Calculated properties

Calculations on Ni₄Pt in No. 139 with vdW-DF-C09 (remark: doubtful: it includes the strain energy of another functional's geometry) yield a ΔEf of 0.01 eV per atom.

When C7H5N (Pc) is measured, the volume is 10.72 Å³/atom (135 K, diffraction). With r²SCAN+D3(BJ), we obtain for C₇H₅N in No. 7 an average volume per atom of 10.1 Å³ per atom.

Calculations on Au2ZnSiS4 in I-4 with WC yield an average volume per atom of 20.1 Å³ per atom.

With MACE-MPA-0 (machine-learned potential), we obtain for MgMn₃Ni₃Y₅ in No. 44 a G_Hill of 27.23 GPa, a VRH-averaged elastic modulus E of 70.32 GPa, a ν_VRH of 0.291, a longitudinal acoustic velocity (polycrystalline average) of 4.095 km s⁻¹, a transverse wave speed cT in a polycrystalline solid of 2.223 km s⁻¹ and a θD from elastic constants of 270.6 K.

Calculations on FeLi₂Ni₉ in No. 123 with PBEsol+DMFT yield a largest persistent d-electron local moment in the paramagnet of 2.399 μ_B and an instantaneous d-shell moment (maximum over sites) of 2.664 μ_B.

With RS-DDH, we obtain for AlF₆NiTl in No. 149 ((0001) biaxial strain, ε = +1.2%) (remark: doubtful: the k-points may have missed a band edge, or a crossing of bands) a calculated band-gap energy of 8.23 eV.

Calculations on O₈SrV₃ in No. 11 with hybrid DFT (HSE06) yield a calculated band-gap energy of 2.77 eV.

Calculations on AlNi₂Sr₂ in No. 71 with DFT (r2SCAN) yield a calculated density of 4.537 g/cm^3, an average nearest-neighbor distance of 2.727 Å, a lattice parameter a of 4.152 Å, a unit-cell parameter b of 5.915 Å, a length of lattice vector c of 9.527 Å and a ⟨d⟩ from the Sr site to its 15 NNs of 3.492 Å.

With DFT (r2SCAN), we obtain for a sheet of AgF (biaxial strain ε∥ = +2%) an E_vac − E_CBM of 5.17 eV.

With MACE-MPA-0+D3(BJ) (machine-learned potential), we obtain for La3AsS3 in P21/m an average volume per atom of 28.0 Å³ per atom.

Calculations on W2AlC in P63/mmc with r²SCAN+SOC yield an average volume per atom of 13.0 Å³ per atom.

Calculations on Ni7Ge in P-6m2 with DFT (LDA) yield an average volume per atom of 10.3 Å³ per atom.

Calculations on BaMg₂Si₂Sr in No. 99 (uniaxially strained by -3.6% along [100], zero transverse strain) with SCAN yield an electronic density of states near the Fermi level (within about 0.2 eV) of 0.070 states/eV per atom.

Measurements on CoPd (phase not stated) at ambient pressure find an ordered moment of 2 μB (for Co, neutron diffraction). Calculations on CoPd in R-3m (at 9 GPa) with vdW-DF2 yield an electronic density of states near the Fermi level (within about 0.2 eV) of 1.036 states/eV per atom, a ⟨vF⟩ of 3.685 10⁵ m/s, an electron spin polarization in an energy window around EF of -75.85 % and a highest spin magnetic moment among all atomic sites of 1.824 μ_B.

With vdW-DF2, we obtain for BrCl₇Ga₂O₂Ta₂ in No. 1 a calculated band-gap energy of 1.83 eV.

Calculations on HfV2C2 in Immm with hybrid DFT (HSE06) yield a compression modulus of 220 GPa.